First-principles data

trigonal Al<sub>5</sub>RhPt<sub>2</sub> (P3m1, trigonal) by MACE-MPA-0 (machine-learned potential) => G<sub>VRH</sub> 29.78 GPa, VRH Young's modulus 82.24 GPa, second-order elastic constant C<sub>11</sub> 158.9 GPa, second-order elastic constant C<sub>12</sub> 86.45 GPa, second-order elastic constant C<sub>13</sub> 83.43 GPa, second-order elastic constant C<sub>33</sub> 221.3 GPa
Bi2TeSeS (C2/m) by rev-vdW-DF2 => unit-cell parameter a 19.83 Å, unit-cell edge length b 4.199 Å, c-axis length 7.253 Å, crystal density 7.295 g cm⁻³, average nearest-neighbor distance 2.929 Å, angle β between the conventional lattice vectors a and c 98.17 deg
trigonal MgHg<sub>5</sub>Te<sub>6</sub> (P3m1, trigonal), uniaxial strain ∥ [11-20]: +1.5% by DFT-PBEsol => V/N 34.6 Å3/atom
tetragonal ordered MgTiIrIn<sub>0.5</sub>Al<sub>0.5</sub> (P-4m2, tetragonal), -0.5% equibiaxial strain in (001) by GW (G₀W₀@PBEsol) => theoretical direct band gap 1.303 eV, median optical excitation energy 2.929 eV
triclinic CH<sub>3</sub>F<sub>2</sub>NOS (P-1, triclinic), +2% biaxial strain in (100), no Poisson relaxation by r²SCAN+D4 => theoretical energy band gap 5.65 eV
NaCl-type strontium sulfide by DFT-HSE06 => theoretical direct band gap 3.998 eV; vs expt.: smallest direct gap 4.83 eV (NaCl type, single crystal, 2 K, direct gap at X point)
triclinic HZn<sub>2</sub>PS<sub>5</sub> (P-1, triclinic) by DFT-PBEsol => theoretical energy band gap 2.17 eV
cubic Rb<sub>2</sub>CaPbBr<sub>6</sub> (Fm-3m, cubic) by DFT-HSE06 => V/N 39.8 Å3/atom
trigonal YBiO<sub>3</sub> (P-3m1, trigonal) by DFT-r2SCAN => theoretical energy band gap 2.53 eV; vs expt.: YBiO3 (defective fluorite-type cubic, Fm-3m): smallest direct gap 3.6 eV (film, spectroscopic ellipsometry and optical transmission)
orthorhombic LiAgIn<sub>2</sub>Se<sub>4</sub> (Fmm2, orthorhombic) by DFT-r2SCAN => energy difference ΔE with respect to the I-4 ordered configuration 7.401 meV atom⁻¹
LaMnAl6 (P4/mmm), on the lattice of SrMnAl6 by DFT-HSE06 => theoretical energy band gap 0.00 eV
tetragonal Ba<sub>2</sub>TiSnO<sub>6</sub> (P4/mmm, tetragonal), uniaxial strain ∥ [001]: +0.75% by DFT-PBEsol => elastic strain energy 0.509 meV atom⁻¹, uniaxial tensile stress (negative in compression) 1.833 GPa
rhombohedral CrB<sub>3</sub> (R-3m, rhombohedral) by PET-OMat-S (machine-learned potential) => V/N 7.5 Å3/atom
tetragonal V<sub>4</sub>Re<sub>5</sub> (I4/mmm, tetragonal) by GAM (remark: doubtful: it includes the strain energy of another functional's geometry) => enthalpy of formation -0.25 eV per atom
cubic Ti<sub>3</sub>Cu (Pm-3m, cubic) by r²SCAN+rVV10 => enthalpy of formation 0.04 eV per atom
SbNO (I212121) by DFT (LDA) (remark: doubtful: it relaxed to a cell whose proportions differ from the given one's by over 8%) => conduction-band effective mass 0.39 m₀
monoclinic ordered In<sub>0.5</sub>Al<sub>0.5</sub>Cl<sub>3</sub> (C2, monoclinic) by EV93 (remark: doubtful) => hole effective mass m<sub>h</sub>* harmonically averaged over directions 2.684 m₀
tetragonal ScIrRu<sub>2</sub> (P4/mmm, tetragonal) by DFT-r2SCAN => density of states within about 0.2 eV of the Fermi energy 1.062 states/eV per atom, mean magnitude of the group velocity on the Fermi surface 4.279 10⁵ m/s
SnGe3S4 (Pmmm) by SevenNet-0 (machine-learned potential) => enthalpy of formation -0.20 eV per atom
Al5N3PAs (R3m) by DFT-r2SCAN => unit-cell parameter a 3.384 Å, c-axis length 43.00 Å, crystal density 3.304 g cm⁻³, average nearest-neighbor distance 2.022 Å, shortest P–X distance (X in the first shell) 2.230 Å, longest P–neighbour distance in the first coordination sphere 2.305 Å
trigonal Hf<sub>2</sub>SnS<sub>4</sub>Te<sub>2</sub> (P3m1, trigonal) by DFT-r2SCAN (remark: doubtful: it includes the strain energy of another functional's geometry) => enthalpy of formation -1.13 eV per atom
iodide of Millon's base (Hg<sub>2</sub>NI) by DFT-r2SCAN => conduction-band effective mass 0.20 m₀
L10 RhMn (P4/mmm) by DFT (LDA) => V/N 12.0 Å3/atom; vs expt.: volume 13.75 Å³/atom (diffraction)
tetragonal CdGa<sub>2</sub> (I4/mmm, tetragonal) by WC => V/N 19.1 Å3/atom
trigonal HfZr<sub>2</sub>Ge<sub>2</sub> (P3m1, trigonal) by MACE-MPA-0 (machine-learned potential) => enthalpy of formation -0.25 eV per atom
monoclinic TiCoB<sub>2</sub> (P2<sub>1</sub>/c, monoclinic) by OFR2 => density of states within about 0.4 eV of the Fermi energy 0.567 states/eV per atom
trigonal RbCrTeO<sub>6</sub> (P312, trigonal), pressure: 10 GPa by mBJ => highest spin moment of any atom 0.916 μB
orthorhombic VRuCoPt (Pmmm, orthorhombic) by DFT-HSE06 => theoretical energy band gap 0.00 eV
ScGeBiTe4, sheet, +1% biaxial strain in its plane by DFT-r2SCAN (remark: doubtful) => E<sub>vac</sub> − E<sub>CBM</sub> 5.06 eV
triclinic In<sub>2</sub>GaAl<sub>2</sub>BAs<sub>6</sub> (P1, triclinic), P1-type order, 55% pairs of dissimilar atoms by PBE0 (remark: doubtful: it includes the strain energy of another functional's geometry) => total energy with respect to the Cm configuration with 30% unlike-atom pairs -0.207 meV atom⁻¹
monoclinic ordered CrGaSe<sub>0.5</sub>S<sub>2.5</sub> (Cm, monoclinic), non-spin-polarized by DFT (LDA) => V/N 16.8 Å3/atom
trigonal SrZrTeO<sub>6</sub> (P312, trigonal) by DFT-r2SCAN => V/N 14.9 Å3/atom